{"compound": "BC8 Si", "experiment": "volume 18.26 Å³/atom (diffraction)", "method": "Stillinger-Weber (force field)", "cell volume per atom [Å³ per atom]": 17.9}
{"compound": "antiperovskite Co₃InN", "method": "PBEsol+SOC", "theoretical band gap E_g [eV]": 0.00}
{"compound": "tetragonal HfTiAg₂", "space_group": "P4mm", "method": "HSE06", "theoretical band gap E_g [eV]": 0.00}
{"compound": "orthorhombic CsAuSe", "space_group": "Cmcm", "method": "HSE06@PBE", "theoretical direct band gap [eV]": 2.790}
{"compound": "tetragonal BeCdSe₂", "space_group": "P4̄m2", "system": "in the unit cell of BeZnSe₂", "method": "r2SCAN", "remark": "without LO-TO splitting", "maximum zone-center phonon frequency (no LO-TO splitting) [1/cm]": 536}
{"compound": "orthorhombic FeNi₅", "space_group": "Cmmm", "method": "MACE-MPA-0 (machine-learned potential)", "G_H [GPa]": 96.88, "Young's modulus (Voigt–Reuss–Hill average) [GPa]": 251.1, "ν_VRH": 0.296, "longitudinal wave velocity of the polycrystalline aggregate [km s⁻¹]": 6.189, "polycrystalline transverse sound velocity [km s⁻¹]": 3.333, "Θ_D (elastic) [K]": 496.8}
{"compound": "monoclinic Sb₂O₂S", "space_group": "C2/c", "method": "r2SCAN", "cell volume per atom [Å³ per atom]": 19.9}
{"compound": "cubic MgInGa₄O₈", "space_group": "F4̄3m", "method": "MACE-MPA-0 (machine-learned potential)", "bulk modulus K [GPa]": 141}
{"compound": "CsZnGaF6", "space_group": "P312", "method": "AM05", "theoretical band gap E_g [eV]": 5.02}
{"compound": "Sr2Pt3Cu", "space_group": "R-3m", "method": "r2SCAN", "theoretical band gap E_g [eV]": 0.00}
{"compound": "monoclinic Ba₆BiSb₂Br₃", "space_group": "C2/m", "method": "r2SCAN", "maximum phonon frequency at Γ (simulation cell) [1/cm]": 116.0, "formation energy referenced to the R3̄m phases of Ba₂SbBr and Ba₂BiBr [meV per atom]": 0.245}
{"compound": "orthorhombic ZnP₂", "space_group": "Pna2₁", "experiment": "ZnP2 (P43212): volume 19.82 Å³/atom (diffraction)", "method": "r2SCAN+rVV10", "cell volume per atom [Å³ per atom]": 19.5}